With r2SCAN+rVV10, we obtain for a (100)-oriented monoclinic HgSn3SbP surface in P21/m, No. 11 an E_vac − E_F of 4.04 eV. With r2SCAN meta-GGA, we obtain for a (110)-oriented monoclinic Ag2HgSiSeS3 surface in Cm, No. 8 a surface energy σ of 0.30 J m-2. With G₀W₀@r2SCAN (with r2SCAN's spin-orbit coupling added), we obtain for monoclinic BiInO4 in P2/c, No. 13 a computed G₀W₀+SOC gap difference E_g(direct) − E_g(fundamental) of 0.00 eV. With the study of a defect (r2SCAN+rVV10, against HSE06's band edges), we obtain for an interstitial lithium atom (Li_i) in tetragonal Ag2MgGeSe4 in I-4, No. 82 a defect formation energy E_f (E_F at midgap, most favorable chemical potentials) of 0.69 eV and a formation energy of the interstitial with the Fermi level at midgap, referenced to the pure element of -1.52 eV. Calculations on cubic Cu in Fm-3m, No. 225 with r2SCAN meta-GGA yield an rms Fermi velocity of 11.48 10⁵ m/s, an intraband plasma frequency for a-axis polarisation of 9.25 eV, a b-axis plasma frequency of 9.25 eV and a c-axis plasma frequency of 9.25 eV. With r2SCAN meta-GGA, we obtain for interstitial N in La2ZnO4 in Pnma (remark: with one O atom pushed out of its site) a binding energy (BE) of one additional N atom of -2.80 eV and a lattice volume expansion due to a single nitrogen interstitial of 1.1 Å^3. With B3LYP, we obtain for tetragonal CaZr(AsO4)2 in I-4m2, No. 119 a total magnetic moment per atom of 0.00 Bohr magnetons per atom. With r2SCAN, against HSE06's band edges, we obtain for Si on P's site in Be2Sn2AsP3 in C2 an acceptor level above the VBM of 0.22 eV and a depth of the defect's deepest level from the nearer band edge of 0.22 eV. With r2SCAN+rVV10, we obtain for rhombohedral MgZn3Sb3 in R-3, No. 148 an enthalpy of formation of -0.11 eV/atom. With G₀W₀@r2SCAN (with r2SCAN's spin-orbit coupling added), we obtain for CaTiGeO5 in C2/c a computed smallest direct gap from G0W0 with spin-orbit coupling of 5.06 eV and a computed G₀W₀+SOC gap difference E_g(direct) − E_g(fundamental) of 0.05 eV. Calculations on Y2MgSe4 spinel with HSE06 hybrid DFT yield a computed E_gap of 2.17 eV. Calculations on Sc2TeI2 in R-3m with r2SCAN+D4 yield a ρ_calc of 5.09 g/cm³, a formation energy ΔE_cp relative to the most competing phases of 13 meV per atom and a total DOS at the Fermi energy of 0.52 per eV per atom. Calculations on monoclinic BaRh2Si2 in P21/c, No. 14 with r2SCAN meta-GGA yield a bulk modulus B_0 of 111 GPa. Calculations on a (001)-oriented tetragonal Cu2MgGeSe4 surface in I-42m, No. 121 with HSE06, as a correction to r2SCAN+rVV10 yield a HSE06 ionization potential of 5.36 eV and a depth of the HSE06 conduction band edge below the vacuum level at the most stable surface of 4.10 eV. Calculations on UPd2Si2 in I4/mmm with r2SCAN meta-GGA yield a ρ_calc of 9.79 g/cm³, a formation energy ΔE_cp relative to the most competing phases of -61 meV per atom, an E_coh of 5.34 eV/atom and a total DOS at the Fermi energy of 0.66 per eV per atom. With HSE06 hybrid DFT, we obtain for rhombohedral SbSiTe3 in R-3, No. 148 an enthalpy of formation of -0.15 eV/atom. With r2SCAN meta-GGA, we obtain for tetragonal LaIr2Zn2 in I4/mmm, No. 139 a rigidity modulus of 27 GPa and a Young's modulus (Y) of 75 GPa. With HSE06 hybrid DFT, we obtain for orthorhombic CaNbO4 in Imma, No. 74 a total magnetic moment per atom of 0.00 Bohr magnetons per atom. Calculations on orthorhombic GdSI in Pmmn, No. 59 with r2SCAN+rVV10 yield a ρ_calc of 5.02 g/cm³, a formation energy ΔE_cp relative to the most competing phases of 14 meV per atom and an E_coh of 4.97 eV/atom. As measured, GdSI (hexagonal, P-6) has a density of 4.98 g/cm³ (X-ray density). With r2SCAN+rVV10, we obtain for triclinic Hg7Cd8PtSe8S8 in P1, No. 1 a total magnetic moment per atom of 0.00 Bohr magnetons per atom. Calculations on a (01-15)-oriented rhombohedral Hf2Mn3Ni surface in R-3m, No. 166 with r2SCAN meta-GGA yield an E_vac − E_F of 3.93 eV. Calculations on cubic Co2ZnSi in Fm-3m, No. 225 with r2SCAN meta-GGA yield a current spin polarization P (majority minus minority) of 0.00 %, a lowest plasma frequency ω_p along any direction of 4.77 eV, a highest Drude plasma frequency along any direction of 4.77 eV, a ρ × λ of 12.9 10⁻¹⁶ Ω m², a minimum ρλ over the transport axes of 12.9 10⁻¹⁶ Ω m² and a ρ × λ (worst-case axis) of 12.9 10⁻¹⁶ Ω m². With evGW0, we obtain for ZrSiO4 in I41/amd a computed E_gap of 7.65 eV. Experimentally, it has a band gap of 7.1 eV (estimate from synchrotron-excited luminescence spectra). With derived from HSE06, and from the study of doping limits (r2SCAN, against HSE06's band edges), we obtain for BeSnP2 in I-42d an energy span from the hole-doping limit to the electron-doping limit of 1.80 eV. Calculations on a (102)-oriented tetragonal Ga4SnSb2Se surface in I-42m, No. 121 with r2SCAN+rVV10 yield a semilocal ionization energy of 4.70 eV and a semilocal EA of 4.22 eV. With r2SCAN+rVV10, against HSE06's band edges, we obtain for an interstitial chlorine atom (Cl_i) in tetragonal AgMg2GaTe4 in I-42m, No. 121 a position of the defect's donor level below E_CBM of 1.44 eV, an acceptor level above the VBM of 0.76 eV and a depth of the defect's deepest level from the nearer band edge of 0.76 eV. With r2SCAN meta-GGA, we obtain for monoclinic Zr4C3O in C2/m, No. 12 a ρ_calc of 6.73 g/cm³, an E_coh of 7.58 eV/atom and a total DOS at the Fermi energy of 0.25 per eV per atom. Calculations on a (100)-oriented orthorhombic Ba2Si surface in Pnma, No. 62 with r2SCAN meta-GGA yield a surface energy σ of 0.52 J m-2. With RPBE, we obtain for the (101) surface of La3Pt2Cu in Pnma a DFT-RPBE adsorption energy E_ad of molecularly adsorbed N2 of -1.52 eV. With r2SCAN meta-GGA, we obtain for a (211)-oriented cubic ScW24Mo7 surface in Fm-3m, No. 225 a surface energy σ of 3.53 J m-2. Calculations on a (10-11)-oriented trigonal SrIn2Sn2 surface in P-3m1, No. 164 with RPBE yield a ΔE_O (RPBE) of -0.17 eV, an E_ads of CO (RPBE) of -0.24 eV and an O adsorption energy minus CO adsorption energy (RPBE) of 0.07 eV. With HSE06 hybrid DFT, we obtain for orthorhombic YSBr in Pmmn, No. 59 a computed E_gap of 3.85 eV.